PET-OMAD-S (machine-learned potential) gives hexagonal SrAg3Ga2 [No. 191] a volume of 20 Å³ per atom. MACE-MPA-0 (machine-learned potential) gives tetragonal Y2S [No. 129] a volume of 26 Å³ per atom. r²SCAN predicts that NH4At [Imm2] (-1% biaxial strain in the (001) plane) has a volume of 17 Å³ per atom. GGA-PBEsol gives tetragonal ZrZn2Si [No. 123] a volume of 15 Å³ per atom. HSE predicts that cubic Hf6NiPt [No. 200] has a volume of 19 Å³ per atom. DFT-LDA gives tetragonal Mg4PtCu [No. 97] a volume of 17 Å³ per atom. PET-OMat-S+D3(BJ) (machine-learned potential) predicts that As2O3 [P31c] has a volume of 15 Å³ per atom. In experiments on As2O3 (P21/c), the volume is 15.41 Å³/atom (diffraction). r2SCAN+SOC gives monoclinic Rb2KTlI4 [No. 10] a volume of 47 Å³ per atom.